Simulation summary

With DFT-PBEsol, we obtain for Ge2ScSb3Se8 (C222) an E_form of -0.41 eV atom⁻¹. With DFT-PBEsol, we obtain for ordered PbS0.2Se0.4Te0.4 (R3m) ((0001) in-plane biaxial strain of +1.2%) a V/N of 30.0 Å^3/atom. Calculations on ordered Hf0.5Zr0.5Br1.5Cl1.5 (P31m) (0.5 GPa) with PBE+D3(BJ) yield a V/N of 27.6 Å^3/atom. With DFT-PBE, we obtain for TiSnSe4 (I-4m2) an E_form of -0.51 eV atom⁻¹. Calculations on anatase TiO2 with DFT-PBE yield a total (electronic + ionic) dielectric constant of 59.5. As measured, TiO2 (I41/amd) has a static permittivity of 30 (anatase). Calculations on PdCo3 (R-3m) ((0001) in-plane biaxial strain of -0.75%) with DFT-PBE yield a length of lattice vector a of 2.576 angstrom, a cell length c of 25.16 angstrom, a volumetric mass density of 9.759 g/cm3, an avg. NN distance r_NN of 2.494 angstrom, a minimum first-shell distance around Pd of 2.576 angstrom and a longest Pd bond length in the first coordination shell of 2.677 angstrom. With DFT-PBEsol, we obtain for La2TiNiO6 (Fm-3m) a maximum local spin moment of 1.525 μ_B. As measured, La2TiNiO6 (P21/c) has an ordered moment of 2.05 μB (for Ni, 1.5 K, neutron powder diffraction). With DFT (r2SCAN), we obtain for ordered Sc0.4In0.4Al0.2N (C2/m) (+1.5% uniaxial deformation along [010], cell otherwise fixed) an effective mass of electrons of 0.57 m0. Calculations on K2AuMnF6 (Fm-3m) with DFT-PBEsol yield a density of electronic states g(E) within roughly 0.2 eV on either side of the Fermi level of 0.139 states/eV per atom, a DOS spin polarization near E_F of 100 % and a maximum local spin moment of 3.328 μ_B. With DFT-PBE, we obtain for Y2GaN3 (I4/mmm) (remark: without LO-TO splitting) a maximum zone-center phonon frequency (no LO-TO splitting) of 692 1/cm. Calculations on Ba4Nb2O9 (P-3m1) with SCAN (remark: doubtful) yield a harmonic mean of the directional hole effective masses of 2.253 m0. With DFT (LDA), we obtain for Zn3CTe (Pmmm) (at 16 GPa) a V/N of 14.4 Å^3/atom. With PBE+U, we obtain for Tl4CuCrF8 (P4/mmm) a net magnetization of 0.27 Bohr magnetons per atom. Calculations on HfTi2CN2 (P-3m1) with DFT (r2SCAN) yield a V/N of 10.5 Å^3/atom. With DFT-PBEsol, we obtain for simple cubic Bi (Pm-3m) a volumetric mass density of 10.38 g/cm3, an avg. NN distance r_NN of 3.222 angstrom, a length of lattice vector a of 3.222 angstrom and a ⟨d⟩ from the Bi site to its 6 NNs of 3.222 angstrom. In experiments on Bi (native bismuth, R-3m), the density is 9.8 g/cm³. With MACE-MPA-0 (machine-learned potential), we obtain for Sc2AlN3 (Cm) a V/N of 12.4 Å^3/atom. Calculations on PbS (Cmcm) with rev-vdW-DF2 yield a length of lattice vector a of 4.137 angstrom, a b lattice parameter of 11.73 angstrom, a cell length c of 4.289 angstrom, a volumetric mass density of 7.637 g/cm3 and an avg. NN distance r_NN of 2.712 angstrom. Measurements on PbS (galena, Fm-3m) find a density of 7.58 g/cm³. With MACE-MPA-0 (machine-learned potential), we obtain for TaNb2P3 (Immm) (remark: without LO-TO splitting) a maximum zone-center phonon frequency (no LO-TO splitting) of 331 1/cm. With DFT (r2SCAN), we obtain for KTi2CP (P4mm) ((110) in-plane biaxial strain of -2.25%) (remark: doubtful) a density of electronic states g(E) within roughly 0.2 eV on either side of the Fermi level of 0.188 states/eV per atom. With DFT (LDA), we obtain for In2GaP3 (Cm) (ordered P1 structure) a V/N of 23.0 Å^3/atom. With PET-OMAD-S (machine-learned potential), we obtain for zinc-blende ZnS (F-43m) a V/N of 19.2 Å^3/atom. In experiments on ZnS (F-43m), the volume is 20.51 Å³/atom (diffraction). With MACE-MPA-0 (machine-learned potential), we obtain for AlNbO4 (P-4m2) a V/N of 10.2 Å^3/atom. Calculations on La2GeSiO7 (Cm) with DFT (r2SCAN) yield a V/N of 15.3 Å^3/atom. With PET-OMAD-S (machine-learned potential), we obtain for w-BN ((0001) in-plane biaxial strain of -0.75%) a V/N of 5.8 Å^3/atom. Experimentally, unstrained BN (F-43m) has a volume of 5.91 Å³/atom (diffraction).